Computed values

amorphous WO3, Mn on W's site, mean over sites | r2SCAN (remark: the same calculation in HSE06 failed its lab check; a learned potential made the glass) | (4−/3−) CTL above the VBM: 2.65 eV
CuAl2AsSe2 [No. 119] | r2SCAN | largest electro-optic tensor element rij: 0.28 pm/V | maximum electro-optic figure of merit n³r: 5.57 pm/V | maximum n³r/ε with ε along the applied field: 0.59 pm/V
hexagonal gallium telluride | HSE06 + spin-orbit coupling | thermopower S (undoped, c direction, 900 K): 194 μV K⁻¹
β-potassium ditelluride, electron carriers | HSE06 + spin-orbit coupling | largest ratio of power factor to scattering time at 600 K with a thermopower of at least 100 μV/K in magnitude: 7.5 ×10¹⁰ W/(m K² s) | largest ratio of power factor to scattering time at 900 K with a thermopower of at least 100 μV/K in magnitude: 15 ×10¹⁰ W/(m K² s)
RbPtIrO6 [No. 149] | r2SCAN | zz component of the Ir electric-field-gradient tensor in its principal axis system: -43.4 ×10²¹ V/m² | EFG asymmetry (Ir): 0.00
θ-Al2O3 [C2/m], vacancy of O next to a vacancy of O | HSE06 (remark: v_O–v_O(+4) is lower with its parts further apart; v_O–v_O(+4) may not be converged) | pairing energy (positive = bound) for Fermi level at the valence band maximum: -1.34 eV
dilithium naphthalenedicarboxylate [No. 14], F at the O position, defect on 4e at 0.1, 0.67, 0.57, at the chemical potentials of the phases the host would decompose to | r2SCAN+rVV10 with HSE06 band edges (remark: further charges may be stable) | E_f(q = +1, EF = E_VBM): 0.57 eV
Sc2RhIr [No. 123] | r2SCAN | zz component of the Ir electric-field-gradient tensor in its principal axis system: -1.17 ×10²¹ V/m² | EFG asymmetry (Ir): 0.00 | magnitude of e²qQ/h at the Ir site: 23.1 MHz | highest nuclear quadrupole resonance frequency of iridium: 11.6 MHz
BaCrSe2F [No. 11] | r2SCAN + spin-orbit coupling | Cr orbital magnetic moment (spin quantization axis along [0.30 0 1]): -0.006 μ_B
Ba2MgBi2 [No. 36] | HSE06 + spin-orbit coupling | intrinsic Seebeck coefficient along the a axis at room temperature: -75 μV K⁻¹
stannite Cu2ZnGeSe4 [I-42m], Ge on Zn's site | HSE06 (remark: further charges may be stable) | (+/2+) CTL above the VBM: 0.14 eV | (+/2+) CTL below the CBM: 0.79 eV | (0/+) CTL above the VBM: 0.30 eV | donor ionization energy (0/+): 0.62 eV
Sr4V2O4(Se2O5)(SeO3)4 [No. 43], based on the r2SCAN crystal structure | G0W0@r2SCAN | calculated minimum direct band gap: 5.09 eV [measured: band gap 2.66 eV (powder, UV-vis diffuse reflectance)]
film of Ca(001) on Mo2C(101) (ζ-Fe2N type) | r2SCAN+rVV10 | W_sep: 2.19 J m-2 | W_adh (upper limit 2 × metal surface energy): 1.10 J m-2 | contact angle: 0 degrees
InxAl1−xP (x = 0.5625)/In0.3125Ga0.6875As0.8125P0.1875 heterostructure, (001) orientation, at the in-plane lattice constant of InP | HSE06 + spin-orbit coupling | conduction band offset of In0.3125Ga0.6875As0.8125P0.1875 with respect to In0.5625Al0.4375P: -0.656 eV
Fr2BiF6 [No. 164] | HSE06 | calculated band-gap energy: 1.46 eV
MgPt3O6 [No. 65], F at the O position, 4j site at (0, 0.15, 0.5) | HSE06 | (−/+) CTL above the VBM: 0.42 eV | (−/+) CTL below the CBM: 0.91 eV